## Na5Y4Si4O17 [I-4]
HSE06 results
computed minimum direct energy gap: 2.77 eV

## CsAuTe [R-3]
HSE06 results
computed minimum direct energy gap: 2.76 eV
computed band gap with SOC: 2.33 eV

## PbTiTeO₆ [P312]
r2SCAN results
computed minimum direct energy gap: 1.85 eV

## Ca3Pr4C2Br10 [C2/m]
HSE06 results
remark: 4f levels left out
computed minimum direct energy gap: 2.42 eV
computed band gap with SOC: 2.41 eV

## Sr₂Fe₂GeO₇ [P2₁]
r2SCAN+U results
computed minimum direct energy gap: 3.19 eV

## SrPd₃O₄ [Pm-3n]
HSE06 results
computed minimum direct energy gap: 0.31 eV
experimental value: band gap = 0.22 eV (cubic NaPt3O4-type, ceramic, transport measurements)

## InTa₄Te₈ [R3m]
HSE06 results
computed minimum direct energy gap: 0.76 eV

## SnSiF₆ [R-3]
HSE06 results
computed minimum direct energy gap: 6.16 eV

## AgAsS [Pnma]
HSE06 results
computed minimum direct energy gap: 0.71 eV

## Ca₃Nb₂S₇ [Cmc2₁]
r2SCAN+rVV10 results
computed minimum direct energy gap: 0.29 eV

## BaAu₂O₂ [I4₁/amd]
HSE06 results
computed minimum direct energy gap: 2.62 eV

## Sr₄ZrIr₂O₉ [P321]
HSE06 results
computed minimum direct energy gap: 3.59 eV
computed band gap with SOC: 3.29 eV

## Sn₂Ge₃O₈ [R-3m]
HSEsol results
computed minimum direct energy gap: 4.59 eV
computed band gap with SOC: 4.28 eV
mass density: 4.80 g/cm³
decomposition energy (negative if stable): 75 meV/atom

## Co₂Cr₃O₁₂ [Pbcn]
HSE06 results
computed minimum direct energy gap: 3.04 eV

## K₂LaSb₃O₁₀ [Pnn2]
HSE06 results
computed minimum direct energy gap: 2.53 eV

## Ba2SrAs2 [P21/c]
HSE06 results
computed minimum direct energy gap: 1.48 eV